First-principles data

Compound, Space group, Case, Method, Remark, Result, experiment
Sr2CdBr6, P-31m, at 1.5 GPa, rev-vdW-DF2, -, computed band gap 2.72 eV, -
Ca2 F6 Sr1, No. 162, under biaxial strain of -0.8% in the (0001) plane, PET-OMat-S (machine-learned potential), -, minimum optical phonon frequency ω_min at the Γ point (imaginary modes negative) 88.14 cm⁻¹, -
Hg1 K2 Te2, No. 139, -, HSE06 hybrid DFT, -, formation enthalpy -0.85 eV/atom, -
Ba1 S3, No. 113, under biaxial strain of +1.5% in the (001) plane, revPBE0, -, computed lowest direct band-gap energy E_dir 3.276 eV, "Ba1 S3 (P-421m): optical gap 2.6 eV (give or take 0.1, at room temperature, from a Tauc plot of transmittance, on a polycrystalline film)"
Mg2 O3 S1 Zr1, No. 8, -, r2SCAN meta-GGA, doubtful, hole effective mass (harmonic mean over directions) 0.779 m_e, -
Al1 Ni2, No. 140, P = 8 GPa, CHGNet 0.3.0 (machine-learned potential), -, minimum optical phonon frequency ω_min at the Γ point (imaginary modes negative) -142.3 cm⁻¹, -
C1 Sn2, No. 119, -, r2SCAN meta-GGA, -, "near-Fermi-level density of states (DOS, window half-width ≈ 0.2 eV) 0.323 states/eV per atom", -
Ba3 Y1, No. 187, -, SevenNet-0 (machine-learned potential), -, formation enthalpy 0.12 eV/atom, -
Ge1 Ni7, No. 225, under biaxial strain of +3.6% in the (001) plane, r²SCAN+SOC, -, "near-Fermi-level density of states (DOS, window half-width ≈ 0.2 eV) 0.953 states/eV per atom; highest spin magnetic moment among all atomic sites 0.783 μB; largest orbital moment magnitude on any atom 0.061 μB", -
Ag2 Au1 Pd5, No. 10, -, HISS, -, "near-Fermi-level density of states (DOS, window half-width ≈ 0.2 eV) 0.471 states/eV per atom", -
Cd1 Mg1 S1 Se4 Te1 Zn4, No. 1, -, SCAN, doubtful: it includes the strain energy of another functional's geometry, formation enthalpy -0.83 eV/atom, -
Cd4 Se1 Te3, No. 6, -, PET-OMAD-S (machine-learned potential), -, minimum optical phonon frequency ω_min at the Γ point (imaginary modes negative) 26.15 cm⁻¹, -
NiMoO3, R-3, -, PBEsol+SOC, -, net magnetic moment μ 0.21 μ_B/atom, -
CsF2, I4/mmm, +3.6% shear strain between [110] and [001], mBEEF, -, "near-Fermi-level density of states (DOS, window half-width ≈ 0.2 eV) 0.626 states/eV per atom; average electron speed at the Fermi level 3.718 10⁵ m/s", -
Ga1 In1 S6 Sb2, No. 146, -, revTPSS, -, atomic volume 23.7 Å³/atom, -
D019 YAl3, No. 194, -, r2SCAN meta-GGA, -, "near-Fermi-level density of states (DOS, window half-width ≈ 0.2 eV) 0.310 states/eV per atom", -
Ba3 Hf3 P4 Sb2, No. 2, -, HSE06 hybrid DFT, -, "near-Fermi-level density of states (DOS, window half-width ≈ 0.4 eV) 0.143 states/eV per atom; enthalpy of mixing ΔH_mix from the R-3m end members BaHfP2 and BaHfSb2 36.51 meV atom⁻¹", -
Cd1 P2 Si1, No. 33, in the unit cell of ZnSiP2, DFT (PBEsol), without LO-TO splitting, highest phonon wavenumber at q = 0 (without LO–TO splitting) 569 cm⁻¹, -
WSTe, P-3m1, -, DFT-LDA, -, atomic volume 20.5 Å³/atom, -
Be4Zn3CdSe8, P1, -, r2SCAN meta-GGA, -, average high-frequency dielectric constant 5.998; static refractive index n(0) averaged over directions 2.449, -
Hg4 Se2 Te3 Zn1, No. 119, -, r2SCAN meta-GGA, -, a-axis lattice constant 4.471 angstrom; c 31.67 angstrom; mass per unit volume 7.389 g/cm³; average nearest-neighbor distance 2.702 angstrom, -
M'-type YTaO4, -, -, SOGGA, -, atomic volume 12.0 Å³/atom, volume 12.22 Å³/atom (diffraction)
Ba6 Co1 Ge3 Ni2, No. 8, -, HSE06 hybrid DFT, -, computed band gap 0.00 eV, -
Mo2 V5, No. 166, -, DFT-LDA, doubtful, "near-Fermi-level density of states (DOS, window half-width ≈ 0.2 eV) 1.228 states/eV per atom", -